Simulation summary

With MACE-MPA-0 (machine-learned potential), we obtain for a two-dimensional (2D) nanosheet of MoSSe (remark: without LO-TO splitting) a top optical phonon of 410 cm-1.

With PBEsol, we obtain for alpha-MoB2 (space group P6/mmm) (-3% biaxial strain in the (0001) plane) (remark: without LO-TO splitting) a top optical phonon of 974 cm-1.

Calculations on TaAs (space group I4<sub>1</sub>md, #109) with PET-OMat-S (machine-learned potential) (remark: without LO-TO splitting) yield a top optical phonon of 254 cm-1. In experiments on it, the highest zone-centre phonon is 260.9 cm⁻¹ (non-centrosymmetric body-centred tetragonal, single crystal, 300 K, polarized Raman scattering).

Calculations on Sc<sub>2</sub>LuAlO<sub>6</sub> (space group R3, #146) with r2SCAN (remark: without LO-TO splitting) yield a top optical phonon of 662 cm-1.